Simulation summary

- Al2CS [R3m]: DFT-r2SCAN (remark: doubtful: it includes the strain energy of another functional's geometry) enthalpy of formation -0.04 eV atom⁻¹
- ZrSn3S8 [C2/m], 2D slab, 1L: r2SCAN+D3(BJ) enthalpy of formation -0.80 eV atom⁻¹
- MnP-type iridium monosilicide: DFT-PBE (remark: doubtful: it includes the strain energy of another functional's geometry) enthalpy of formation -0.66 eV atom⁻¹ [experimental value: formation enthalpy -128.8 kJ/mol (powder, high-temperature direct synthesis calorimetry)]
- ScGaO3 [R-3]: MACE-MPA-0+D3(BJ) (machine-learned potential) enthalpy of formation -2.85 eV atom⁻¹
- PbSnSSe [R3m]: DFT-PBEsol enthalpy of formation -0.49 eV atom⁻¹
- ordered LiTa0.5Nb0.5O3 [R3]: DFT (LDA) (remark: doubtful: it includes the strain energy of another functional's geometry) enthalpy of formation -2.92 eV atom⁻¹
- CoCuSi2 [Pmc21]: DFT (LDA) (remark: doubtful: it includes the strain energy of another functional's geometry) enthalpy of formation -0.31 eV atom⁻¹
- TaWS4 [Cm]: PET-OMAD-S (machine-learned potential) (remark: doubtful: it includes the strain energy of another functional's geometry) enthalpy of formation -1.02 eV atom⁻¹
- ordered TaBr2.5Cl1.5 [Cm]: r2SCAN+SOC (remark: doubtful: it includes the strain energy of another functional's geometry) enthalpy of formation -1.31 eV atom⁻¹
- MgSc3Ag4 [Im-3m]: PET-MAD-S 1.6 (machine-learned potential) enthalpy of formation -0.22 eV atom⁻¹
- Nb3W3C5 [Cm]: optB88-vdW enthalpy of formation -0.33 eV atom⁻¹
- SrMg2CO [P3m1]: vdW-DF-cx (remark: doubtful: it includes the strain energy of another functional's geometry) enthalpy of formation -0.86 eV atom⁻¹
- Sn2GeC3N8 [Pm]: PET-OMat-S+D3(BJ) (machine-learned potential) enthalpy of formation 0.58 eV atom⁻¹
- MgGeAsP [I212121]: SevenNet-0 (machine-learned potential) enthalpy of formation -0.31 eV atom⁻¹
- ordered Ba0.2Sr0.8O [Immm]: DFT-PBEsol enthalpy of formation -2.76 eV atom⁻¹
- Pb12S10TeSe [C2/m]: PET-MAD-S 1.6 (machine-learned potential) enthalpy of formation -0.68 eV atom⁻¹